DFT results

niobium diselenide (space group P6$_3$mc), ε_[11$\bar{2}$0] = +0.5%, uniaxial / rev-vdW-DF2 / mean atomic volume 21.7 Å³ per atom; vs experimental value: unstrained NbSe2 (P-6m2): volume 22.24 Å³/atom (diffraction)
NbMoC$_2$ (space group P$\bar{6}$2m) / PET-OMat-S (machine-learned potential) / mean atomic volume 11.1 Å³ per atom
TaMnIrRh (space group I$\bar{4}$m2) / PET-OMat-S (machine-learned potential) (remark: doubtful: it relaxed to a cell whose proportions differ from the given one's by over 8%) / mean atomic volume 15.1 Å³ per atom
Ge$_2$Bi$_2$S$_2$Te$_3$ (space group R3m) / rev-vdW-DF2 / mean atomic volume 28.6 Å³ per atom
zinc blende cadmium selenide, +0.8% isotropic strain within the (110) plane / r2SCAN / mean atomic volume 29.1 Å³ per atom; vs experimental value: unstrained CdSe (P63mc): volume 28.05 Å³/atom (diffraction)
Ca$_5$Ga$_2$N$_4$ (space group Cmce) / PET-OMat-S (machine-learned potential) / mean atomic volume 17.8 Å³ per atom
CsCl-type NiHf / MACE-MPA-0 (machine-learned potential) / mean atomic volume 16.2 Å³ per atom
MgCd4SeTe4 (space group R3m) / PBEsol / mean atomic volume 32.9 Å³ per atom
PtGa (space group R$\bar{3}$m) / LDA / mean atomic volume 16.6 Å³ per atom
NbRuFeIn (space group F$\bar{4}$3m), +3% isotropic strain within the (001) plane / r2SCAN / mean atomic volume 15.7 Å³ per atom
triclinic PbMg3SrN4 (space group P1), Cm configuration, 36% heteroatomic pairs / HSE06 / mean atomic volume 14.6 Å³ per atom
C10H8Br2Fe (space group P21), at 3 GPa / PET-OMat-S+D3(BJ) (machine-learned potential) / mean atomic volume 9.6 Å³ per atom; vs experimental value: C10H8Br2Fe (P21) at ambient pressure: volume 11.53 Å³/atom (100 K, diffraction)
Ga2Al4P5As (space group P3m1) / r2SCAN / mean atomic volume 20.8 Å³ per atom
Nb5Ni (space group Cmmm), -2% uniaxial strain along [001] / PBEsol / mean atomic volume 16.2 Å³ per atom; vs experimental value: unstrained Nb5Ni (Fd-3m): volume 16.44 Å³/atom (diffraction)
In$_4$Te$_2$SeS (space group R3m) / LDA / mean atomic volume 30.2 Å³ per atom
Mg$_2$AlSi$_2$ (space group Immm), ε_[010] = +1.6%, uniaxial / CHGNet 0.3.0 (machine-learned potential) / mean atomic volume 18.8 Å³ per atom
Ta$_3$Co$_5$ (space group Cmmm) / MACE-MPA-0 (machine-learned potential) / mean atomic volume 13.2 Å³ per atom
Cu$_4$ZnCdSi$_2$S$_4$Se$_4$ (space group P1), ε_[010] = -1%, uniaxial / r2SCAN / mean atomic volume 20.0 Å³ per atom
Cu$_4$Cd$_2$HfSnS$_8$ (space group Amm2), ε_[100] = -0.8%, uniaxial / HSE06 / mean atomic volume 21.4 Å³ per atom
MnPd (space group P4/mmm), at a pressure of 6 GPa / r2SCAN (remark: not the ground state; doubtful: it relaxed to a cell whose proportions differ from the given one's by over 8%) / mean atomic volume 14.5 Å³ per atom; vs experimental value: MnPd (P4/mmm) at ambient pressure: volume 14.84 Å³/atom (diffraction)
YScAu2Si2 (space group P3m1), at 4 GPa / MACE-MPA-0 (machine-learned potential) / mean atomic volume 18.2 Å³ per atom
IrCu$_8$ (space group I4/mmm) / PBEsol / mean atomic volume 11.7 Å³ per atom
tetragonal RuCs2Cl5Br (space group I4mm), uniaxially strained by +1.5% along [100] / PET-OMat-S (machine-learned potential) / mean atomic volume 33.5 Å³ per atom
Ti3Sn2N5 (space group C2/m) / r2SCAN / mean atomic volume 12.5 Å³ per atom